Calculated properties

With r²SCAN+rVV10, we obtain for Ca2Cd2As2Se in R-3m a volume of 24.5 Å³ per atom. With r²SCAN+rVV10, we obtain for Ta49As6Se17 in Pmm2 a volume of 18.4 Å³ per atom. Calculations on Nb$_{8}$O$_{12}$Rb$_{3}$ in I4mm with r²SCAN yield a volume of 14.9 Å³ per atom. Calculations on CTeY$_{3}$ in Pm$\bar{3}$m with r²SCAN+rVV10 yield a volume of 23.0 Å³ per atom. As measured, O4SiZn2 (R-3) has a volume of 12.42 Å³/atom (diffraction). With r²SCAN+rVV10, we obtain for O$_{4}$SiZn$_{2}$ phase II a volume of 11.2 Å³ per atom. With r²SCAN+rVV10, we obtain for Se$_{3}$Zr$_{2}$ in C2/m a volume of 22.9 Å³ per atom. Calculations on kagome Fe3Sn2 in R-3m with r²SCAN yield a volume of 16.4 Å³ per atom. With PBE0, we obtain for LaO$_{3}$Sb in Pnma a volume of 16.9 Å³ per atom. Calculations on TlFe(BO3)2 in R-3 with HSE06 yield a volume of 10.1 Å³ per atom. Calculations on CsBaCaH3S in P4/nmm with r²SCAN yield a volume of 25.1 Å³ per atom. Calculations on BeHg$_{4}$Se$_{8}$Zn$_{3}$ in P222$_{1}$ with r²SCAN+rVV10 yield a volume of 24.6 Å³ per atom. Calculations on CoGe$_{3}$Sr in I4mm with r²SCAN yield a volume of 18.8 Å³ per atom. With r²SCAN+rVV10, we obtain for Mo$_{2}$S$_{4}$Se$_{3}$ in C2 a volume of 23.2 Å³ per atom. Calculations on Cu$_{3}$Ga in Pmmn with r²SCAN yield a volume of 12.1 Å³ per atom. With r²SCAN, we obtain for Li7Sr8Mg2MnGa8Al14N31 in P1 a volume of 12.1 Å³ per atom. Calculations on CuGa$_{2}$N$_{4}$P in Pmn2$_{1}$ with r²SCAN yield a volume of 10.5 Å³ per atom. Calculations on NiGaSi in R-3m with r²SCAN yield a volume of 13.8 Å³ per atom. When S2Ta (P63/mmc) is measured, the volume is 19.18 Å³/atom (diffraction). With r²SCAN+D4, we obtain for 2H-S$_{2}$Ta a volume of 19.8 Å³ per atom. With r²SCAN, we obtain for Bi$_{24}$HfPb$_{3}$S$_{4}$Se$_{12}$Te$_{12}$ in Cm a volume of 32.6 Å³ per atom. Calculations on BaHg$_{3}$Te$_{5}$Zn in P2$_{1}$3 with r²SCAN+rVV10 yield a volume of 33.9 Å³ per atom. With r²SCAN, we obtain for Al$_{5}$Ti in P4/nmm a volume of 15.8 Å³ per atom. Experimentally, CN2Sr (R-3m) has a volume of 17.12 Å³/atom (293 K, diffraction). With r²SCAN, we obtain for CN$_{2}$Sr in Pnnm a volume of 16.3 Å³ per atom. Calculations on Mn2Ir2Au2Al in I4/mmm with r²SCAN yield a volume of 15.0 Å³ per atom. Calculations on MnCo2Ga3 in P-3m1 with r²SCAN yield a volume of 12.5 Å³ per atom. With r²SCAN+rVV10, we obtain for RbNaNi2RhPtAl2Si2 in Pmm2 a volume of 18.3 Å³ per atom. Experiment gives HgIn2Se4 (I-4) a volume of 28.00 Å³/atom (diffraction). With r²SCANh, we obtain for HgIn$_{2}$Se$_{4}$ in Fd$\bar{3}$m a volume of 26.7 Å³ per atom. Calculations on NaO$_{15}$V$_{6}$ in P$\bar{1}$ with r²SCAN yield a volume of 11.9 Å³ per atom. Calculations on AlCTi$_{2}$ in R$\bar{3}$m with r²SCAN yield a volume of 13.8 Å³ per atom. Calculations on CdFH$_{2}$O$_{3}$Tl in P2$_{1}$ with HSE06+D3 yield a volume of 11.2 Å³ per atom. With r²SCAN+rVV10, we obtain for KRbTe$_{4}$Tl$_{2}$ in I422 a volume of 35.4 Å³ per atom. With r²SCAN+rVV10, we obtain for Rh2SnTe in P21/m a volume of 18.6 Å³ per atom. With r²SCAN+rVV10, we obtain for GeNbSe in P4/nmm a volume of 19.2 Å³ per atom.